DFT results

LiSrSb (Pnma) by an optimally tuned hybrid with spin-orbit coupling => theoretical VBM–CBM gap 1.28 eV
Lu2Ge2O7 (C2/m), spin polarisation off by r2SCAN => theoretical VBM–CBM gap 4.51 eV
La47ScNi15N (Cm) by r2SCAN => theoretical VBM–CBM gap 0.00 eV
CeThO4 (Fd-3m) by r2SCAN => theoretical VBM–CBM gap 2.22 eV
AlTi36N40 (P4mm) by r2SCAN => theoretical VBM–CBM gap 0.00 eV
Sr2MgWO6 (I4/m) by r2SCAN+rVV10 => theoretical VBM–CBM gap 3.45 eV; vs lab value: band gap = 3.6 eV (powder, diffuse reflectance)
Ag2UW2O10 (Pnma) by HSE06 => theoretical VBM–CBM gap 2.72 eV
Li3La3W2O12 (Ia-3d) by HSE06 => theoretical VBM–CBM gap 4.73 eV
CsNbF6 (R-3) by HSE06 => theoretical VBM–CBM gap 7.67 eV
ordered Cs2Mg0.75Cd2.25TeS3 (Pc) by HSE06 => theoretical VBM–CBM gap 3.06 eV
beta-Ga2Se3 (Cc) by HSE06 => theoretical VBM–CBM gap 2.11 eV; vs lab value: band gap = 1.98 eV (β, 300 K, indirect, optical absorption)
LuAu3O6 (P-3m1) by DD-r2SCANH with spin-orbit coupling => theoretical VBM–CBM gap 3.32 eV